{"formula": "SrAs2O6", "sg": "No. 162", "case": "at 4 GPa", "xc": "PBE0@PBE", "calculated minimum direct band gap [eV]": 6.880}
{"formula": "CrTiO3", "sg": "No. 161", "xc": "PET-OMat-S (machine-learned potential)", "minimum optical phonon frequency ω_min at the Γ point (imaginary modes negative) [cm⁻¹]": -420.2}
{"formula": "SiSe2", "sg": "No. 194", "experimental value": "SiSe2 (Ibam): volume 28.28 Å³/atom (diffraction)", "xc": "PBE", "volume per atom [Å^3/atom]": 51}
{"formula": "ordered TiSi0.5Ge0.5", "sg": "No. 71", "xc": "vdW-DF-cx", "calculated E_gap [eV]": 0.0}
{"formula": "PdPt", "sg": "No. 221", "case": "on the lattice of CoPd", "xc": "LDA", "mean density of states in a window of roughly ±0.2 eV centred on E_F [states/eV per atom]": 0.849, "average Fermi velocity [10⁵ m/s]": 6.566}
{"formula": "KCsTeCl6", "sg": "No. 216", "case": "-2% uniaxial strain along [110]", "xc": "PBEsol", "calculated minimum direct band gap [eV]": 2.762}
{"formula": "SnGeSe2", "sg": "R-3m", "xc": "r2SCAN", "E_f [eV/atom]": -0.3}
{"formula": "TaS2", "sg": "No. 166", "xc": "r²SCAN+rVV10", "remark": "doubtful: it includes the strain energy of another functional's geometry", "energy relative to the 2H phase [meV atom⁻¹]": 20.98}
{"formula": "wurtzite AlSb", "sg": "No. 186", "experimental value": "AlSb (F-43m): shear modulus 33 GPa (polycrystal, 298 K); AlSb (zincblende, F-43m): Young's modulus 79.4 GPa (isotropic polycrystal average)", "xc": "revPBE", "Hill-averaged shear modulus G_H [GPa]": 28.31, "isotropic Young's modulus in the Voigt–Reuss–Hill (VRH) scheme [GPa]": 70.76, "stiffness matrix element C11 [GPa]": 88.77, "stiffness matrix element C12 [GPa]": 30.48, "stiffness matrix element C13 [GPa]": 21.12}
{"formula": "ordered Mg0.5Zn0.5O", "sg": "No. 156", "case": "-1.5% biaxial strain in the (0001) plane", "xc": "PET-OMat-S (machine-learned potential)", "strain energy E_s [meV atom⁻¹]": 3.567, "mean in-plane normal stress in the tension-positive convention [GPa]": -3.113}
{"formula": "SnGeSi8C10", "sg": "No. 6", "case": "+3.6% shear strain between [001] and [010]", "xc": "GLLB-SC", "hole effective mass (harmonic mean over directions) [m₀]": 0.655}
{"formula": "Sr3PCl3", "sg": "No. 221", "case": "on the lattice of Ca3PCl3", "xc": "PBE0", "calculated minimum direct band gap [eV]": 2.491}